* ordered Cd0.5Mg0.5Se in P3m1, #156: HSE06@PBE computed min. direct gap 2.235 eV
* ordered Si0.5Ge0.5 in P-3m1, #164, with the lattice vectors of SiSn: PET-MAD-S 1.6 (machine-learned potential) wavenumber of the lowest-lying optical phonon at the Brillouin zone centre (negative if imaginary) 104.7 cm⁻¹
* ordered Ta0.5Nb0.5C in P-6m2, #187: DFT-PBEsol density 9.600 g/cc, nearest-neighbor distance averaged over all atoms 2.125 Å, lattice constant a 3.680 Å, unit-cell parameter c 4.394 Å, average of the 4 shortest interatomic distances from the C site 2.143 Å
* Na4Au2CS in Amm2, #38: revTPSS (remark: doubtful) density of electronic states g(E) within roughly 0.2 eV on either side of the Fermi level 0.038 states/eV per atom
* TiWSi4 in Amm2, #38: DFT-PBE cell volume per atom 14.2 Å3/atom
* yttrium tantalate (YTaO4) in P-4m2, #115: WC computed min. direct gap 2.781 eV [experiment: YTaO4 (C2/c): optical gap = 5.0 eV (single crystal, absorption edge from Tauc plots of polarized transmittance)]
* GeSSe, isolated sheet: DFT-PBEsol workfunction 5.70 eV
* InSb3Se4Te2, isolated sheet: DFT-PBEsol (remark: doubtful) electron affinity χ 4.87 eV
* W2MoN3 in P-6m2, #187, biaxial ε_∥ = +2%, (0001) plane: DFT-PBEsol perpendicular strain ε_⊥ along the (0001) normal -1.352 %
* CdTeMoO6, sheet: DFT-PBEsol electron affinity χ 4.81 eV
* ordered Hf0.5Zr0.5GeO4 in C222, #21: DFT (r2SCAN) CBM effective mass 0.55 m_0
* ordered KTa0.5Nb0.5O3 in P4/mmm, #123: DFT-PBEsol computed min. direct gap 1.942 eV
* MgZn2O3 in Cm, #8, biaxial ε_∥ = -1.2%, (100) plane: DFT-PBEsol longest Zn–neighbour distance in the first coordination sphere 1.982 Å, perpendicular strain ε_⊥ along the (100) normal 1.405 %
* Sc3GaN4 in P-6m2: DFT-PBEsol computed energy gap 1.18 eV
* tetragonal perovskite lead titanate, -0.8% [110] uniaxial strain: DFT (r2SCAN) wavenumber of the lowest-lying optical phonon at the Brillouin zone centre (negative if imaginary) 97.82 cm⁻¹
* ZrGeSi2O8 in C2/m, #12, pressure: 8 GPa: AM05 CBM effective mass 1.03 m_0
* InGaAl2N4 in Pm, +2% biaxial strain in the (001) plane: HSE06@PBE computed min. direct gap 2.622 eV
* PtIrSi2 in Pm, #6: PET-OMat-S (machine-learned potential) bulk modulus B_0 197 GPa
* Sc3C2I in P-3m1, #164: SevenNet-0 (machine-learned potential) bulk modulus B_0 103 GPa
* CuHfF6 in P-1, #2, sheared by +1.5% between the [100] and [010] axes: DFT-PBEsol nearest-neighbor distance averaged over all atoms 1.982 Å, shortest center-to-vertex distance in the F coordination polyhedron 1.970 Å, longest F–neighbour distance in the first coordination sphere 2.032 Å
* TiFe3N in Pm-3m, #221: MACE-MPA-0 (machine-learned potential) G_H 82.63 GPa, polycrystalline Young's modulus (Hill) 218.8 GPa, elastic stiffness c11 311.4 GPa, elastic stiffness c12 155.0 GPa, elastic stiffness c44 85.71 GPa
* Ti2NbTa2C5 in Imm2, #44: PET-OMAD-S (machine-learned potential) bulk modulus B_0 269 GPa
* aluminum chloride (AlCl3) in C2/m, #12, biaxial ε_∥ = +2.4%, (001) plane: PBE+D3(BJ) (remark: without LO-TO splitting) highest optical phonon frequency at Γ 425 cm⁻¹
* Zr6FeTe2 in P-62m, +3% biaxial strain in the (0001) plane, other dimensions held: vdW-DF-C09 computed energy gap 0.00 eV